* TaPd9Ga2 in P4/mmm, neutral Pd-on-Ga antisite, 48-atom cell: v2-sregTM DOS within ~0.4 eV of EF 0.581 states/eV per atom
* LiBa₃Ta₂O₉ in P-3m1, neutral interstitial B atom (Bᵢ), 30-atom cell, from the pure elements: AM05 (remark: doubtful: it includes the strain energy of another functional's geometry) E_form -3.9 eV
* Ca2Rh3AlSi4 in P-4m2: LDA DOS within ~0.4 eV of EF 0.509 states/eV per atom
* As2S2Se, Pb substituting for As (site 2 of 2) in a sheet, 1 in 8: WC (remark: doubtful) vacuum work function 5.5 eV
* Zr₂PtPdGa₂ in P-6m2, (11-20)-oriented surface, 6.7 Å film: HSE (remark: doubtful: it includes the strain energy of another functional's geometry) surface formation energy 2.0 J/m²
* HfTi₄C₂N₃ in R3m, Nb replacing Ti (Nb_Ti) (site 3 of 4), 1 in 16: r²SCAN cell parameter a 3.076 Å, c-axis lattice parameter 37.58 Å, mean distance between the dopant and its 6 nearest neighbours 2.185 Å, ΔV_atom/V_atom 0.637 %
* MgHfPt₂Sb₂ in I-42d, (110)-oriented surface, 4.5 Å film: SCAN+rVV10 IP 4.3 eV
* CrIrCo₂ in Cmcm: GGA-PBEsol E_f -0.1 eV/atom
* Zn₃V₂O₈ (trizinc divanadate) in Cmce, Nb replacing vanadium (Nb_V), 1 in 4: DD-r²SCANH calculated width of the largest electronic gap close to EF 5.216 eV, calculated energy gap between occupied and unoccupied states 5.216 eV [measured: undoped Zn3V2O8 (Cmce): band gap 2.96 eV (powder, UV-vis absorption edge with integrating sphere)]
* CaIr₂B₂ in Fddd, (010)-oriented surface, 6.9 Å film: rMS-RPBEl vacuum work function 4.2 eV
* SeO₂ (selenious anhydride) in Pmc2₁: evGW@r²SCAN energy at which optical absorption first reaches 10 per micrometre 6.916 eV, optical reflectivity at a wavelength of 589 nm 9.864 %, refractive index at 589 nm 1.916, extinction coefficient k at 589 nm 0.000, refractive index at 193 nm 2.481, extinction coefficient k at 193 nm 0.000 [measured: SeO2 (P42/mbc): refractive index 1.76 (at 589 nm)]
* CsScCdCl₆ in P312: HSE calculated width of the largest electronic gap close to EF 5.185 eV, calculated energy gap between occupied and unoccupied states 5.185 eV
* Ba₃Sr₂In₄ in P-3m1, (10-11)-oriented surface, 18.4 Å film: HSE vacuum work function 2.3 eV
* ZrTiAs₂ in P6₃mc, Mo replacing Ti (Mo_Ti), 1 in 8: r²SCAN+rVV10 (remark: doubtful: it includes the strain energy of another functional's geometry) substitutional energy 2.3 eV
* Mg2Ir3Sb, (10-10) film, about 8 Å thick (on the ordered crystal's own axes), with In for the outermost Mg: HSEsol calculated band gap 0.0 eV
* Ni₃GeSi in P-6m2: GGA-PBEsol (remark: without LO-TO splitting) highest-frequency Γ mode without LO–TO splitting 446 cm-1